formula  space group  method  remark  net moment m per formula unit [μ_B]  maximum local moment m_max [μ_B]  experiment
rutile O2Pd  -  r²SCAN+rVV10//rev-vdW-DF2  has imaginary modes; open d shells are described poorly without a U; only collinear orders in a small cell were searched  0.23  0.11  -
CoBr2  P-3m1  r²SCAN+rVV10//rev-vdW-DF2  open d shells are described poorly without a U; only collinear orders in a small cell were searched  3  2.59  ordered moment = 2.8 μB (for Co, neutron diffraction)
Br3Ti  R-3  RPBE//rev-vdW-DF2  has imaginary modes; open d shells are described poorly without a U; only collinear orders in a small cell were searched  1  0.92  -
MoBr3  P63/mcm  rev-vdW-DF2  has imaginary modes; open d shells are described poorly without a U; only collinear orders in a small cell were searched  0.00  1.95  -
C15 Zn2Zr  -  optB88-vdW//rev-vdW-DF2  only collinear orders in a small cell were searched  0.82  0.69  -
Cl3Zr  P63/mcm  RPBE//rev-vdW-DF2  has imaginary modes; open d shells are described poorly without a U; only collinear orders in a small cell were searched  0.16  0.13  -
Br3Zr  P63/mcm  RPBE//rev-vdW-DF2  has imaginary modes; open d shells are described poorly without a U; only collinear orders in a small cell were searched  0.14  0.11  -
I4Mo  Cmc21  rev-vdW-DF2  open d shells are described poorly without a U; only collinear orders in a small cell were searched  0.00  0.85  -
rhombohedral boron subnitride B13N2  -  optB88-vdW//rev-vdW-DF2  has imaginary modes; only collinear orders in a small cell were searched  0.97  0.40  -
Br16Ti7  Pnnm  RPBE//rev-vdW-DF2  has imaginary modes; open d shells are described poorly without a U; only collinear orders in a small cell were searched  0.00  1.46  -
tolbachite (Cl2Cu)  -  rev-vdW-DF2  open d shells are described poorly without a U; only collinear orders in a small cell were searched  0.98  0.50  ordered moment = 0.5 μB (for Cu, at 2 K, by neutron diffraction, on a powder)
CuO  P42/mmc  r²SCAN+rVV10//rev-vdW-DF2  open d shells are described poorly without a U; only collinear orders in a small cell were searched  0.00  0.54  CuO (C2/c): ordered moment = 0.65 μB (for Cu)
MnP-type PRu  -  RPBE//rev-vdW-DF2  has imaginary modes; only collinear orders in a small cell were searched  0.00  0.12  -
Cl12Sc7  R-3  RPBE//rev-vdW-DF2  has imaginary modes; open d shells are described poorly without a U; only collinear orders in a small cell were searched  4.96  0.75  -
rutile-type F2V  -  RPBE//rev-vdW-DF2  has imaginary modes; open d shells are described poorly without a U; only collinear orders in a small cell were searched  0.00  2.67  -
F5Rh  P21/c  RPBE//rev-vdW-DF2  open d shells are described poorly without a U; only collinear orders in a small cell were searched  2  1.12  -
CoO  R3m  rev-vdW-DF2  has imaginary modes; open d shells are described poorly without a U; only collinear orders in a small cell were searched  0.00  2.15  CoO (rock salt, Fm-3m): ordered moment = 3.7 μB (for Co)
Cl16Ti7  Pnnm  r²SCAN+rVV10//rev-vdW-DF2  open d shells are described poorly without a U; a lower electronic state may exist; only collinear orders in a small cell were searched  0.00  1.52  -
γ′-AlNi3  -  rev-vdW-DF2  only collinear orders in a small cell were searched  0.71  0.24  ordered moment = 0.075 μB (cubic Cu3Au type (L1_2), for Ni, magnetisation)
rutile CoF2  -  optB88-vdW//rev-vdW-DF2  open d shells are described poorly without a U; only collinear orders in a small cell were searched  0.00  2.62  ordered moment = 2.57 μB (for Co, at a low temperature)